Computed values

NiCu, (11-20) film, about 7 Å thick ({110} on the underlying cubic axes), with Ag for the outermost Cu by LDA => mean density of states in a window of roughly ±0.2 eV centred on EF 1.098 states/eV per atom, spin polarisation in the vicinity of the Fermi level -52.64 %, largest single-site spin moment (m_max) 0.472 μB
ordered CdIn0.5Ga1.5O4 (R-3m, no. 166), neutral Cd antisite on the Ga site (Cd_Ga), simulation box of 28 atoms by PBE => calculated largest Eg near the Fermi energy 0.918 eV, calculated gap between the highest occupied and lowest unoccupied levels 0.000 eV
CoPdNi (I4mm) by EAM (force field) => second-order elastic constant C44 86.25 GPa, VRH Poisson's ratio 0.347, aggregate compressional wave velocity VP 4.900 km/s, shear sound speed (polycrystalline) 2.371 km/s, elastic Debye temperature θD 342.1 K
(11-20)-oriented CoFe surface (P-6m2, no. 187), d_slab = 6.1 Å by PBE => mean density of states in a window of roughly ±0.2 eV centred on EF 1.063 states/eV per atom, spin polarisation in the vicinity of the Fermi level -64.10 %
SnGeSb2Te5 (Cm, no. 8) by PBEsol => cell volume per atom 31.1 Å3/atom
ordered Sc0.75Ga0.25N (R-3m, no. 166), Co substitutional on Ga (Co_Ga), substitution level 1/4 by r2SCAN (remark: doubtful: it includes the strain energy of another functional's geometry) => substitution energy E_sub 0.82 eV
(010)-oriented FeNiB2 surface (Pmc2_1, no. 26), d_slab = 7.8 Å by LDA (remark: doubtful) => specific surface energy 3.43 J/m^2
TaN (P63/mmc) by PBEsol => a-axis lattice constant 2.892 Å, length of lattice vector c 5.866 Å, volumetric mass density 15.24 g cm⁻³, mean NN distance 2.222 Å, shortest interatomic contact 2.222 Å [experiment: a = 3.048, c = 4.918 Å (diffraction); TaN (hexagonal, P-62m): density = 14.1 g/cm³ (directly measured, not X-ray density)]
Sn2PtS6 (P-3m1, no. 164), neutral S antisite on the Sn site (S_Sn), 36-atom cell, chemical potentials of the pure elements by PBE+D3(BJ) => formation energy E_f 2.73 eV
(001)-oriented PdNiSi2 surface (P2_1/m, no. 11), d_slab = 17.5 Å by PBEsol => mean NN distance 2.312 Å, vertical distance between the film's topmost and bottommost nuclei 16.34 Å, shortest interatomic contact 2.264 Å
ordered Ba0.5Ca0.5TiO3 (Amm2, no. 38), Cs substitutional on Ba (Cs_Ba), substitution level 1/4 by PBEsol (remark: doubtful: the moment doesn't fit the electron count, so bands are partly filled on this k-mesh) => total spin magnetic moment of the cell 0.584 μB, largest single-site spin moment (m_max) 0.035 μB
bcc wolfram by LDA => bulk modulus B0 336 GPa [experiment: bulk modulus = 311 GPa (bcc, single crystal, 300 K, adiabatic)]
3R-MoSSe (R3m, no. 160), two-dimensional crystal, number of layers: 1 by PBE+D3(BJ) (remark: doubtful) => VBM depth below vacuum 5.97 eV
α-molybdic oxide (Pnma, no. 62), two-dimensional crystal, 2-layer by rev-vdW-DF2 => orientationally averaged effective hole mass (harmonic average) 1.190 m_0
(100)-oriented tetragonal zirconium oxide surface, d_slab = 5.4 Å by PBE0@PBE => calculated minimum direct energy gap 5.126 eV [experiment: ZrO2 (tetragonal, P42/nmc): smallest direct gap = 5.87 eV (film, nanostructure, 5 nm layers in Al2O3 nanolaminate, Al2O3 absorption subtracted, optical transmission and reflection)]
(11-20)-oriented Hg2PBr surface (R3m, no. 160), d_slab = 4.3 Å by LDA => electron affinity χ 3.69 eV
TaTi3Si4 (Pmmm, no. 47), As substitutional on Si (As_Si) (site 2 of 2), dopant: As, 25% by PBE => mean density of states in a window of roughly ±0.4 eV centred on EF 0.562 states/eV per atom
c-elemental silicon, substitutional Ge dopant (Ge_Si), substitution level 1/54 by PBE => substitution energy E_sub 0.08 eV
(110)-oriented fluorite-type nickel disilicide surface, d_slab = 9.6 Å by LDA => mean density of states in a window of roughly ±0.2 eV centred on EF 0.271 states/eV per atom
ordered Na0.5Li0.5C (C2, no. 5), neutral C vacancy (V_C) (site 3 of 3), simulation box of 24 atoms by RPBE => calculated largest Eg near the Fermi energy 0.788 eV, calculated gap between the highest occupied and lowest unoccupied levels 0.754 eV
Sc2Al (P6_3/mmc, no. 194) by MACE-MPA-0 (machine-learned potential) => cell volume per atom 21.2 Å3/atom
IrNiSi2, (010) film, about 12 Å thick (on the ordered crystal's own axes), with Pd for the outermost Ir by PBE => work function 4.24 eV
CsFe2SiAs (I4mm, no. 107), K substitutional on Cs (K_Cs), substitution level 1/5 by PBEsol => a-axis lattice constant 3.651 Å, length of lattice vector c 15.34 Å, average distance from the impurity site to the 12 nearest atoms 3.567 Å, relative change in volume per atom -1.520 %
HfPtSe4, sheet by PBEsol => electron affinity χ 4.58 eV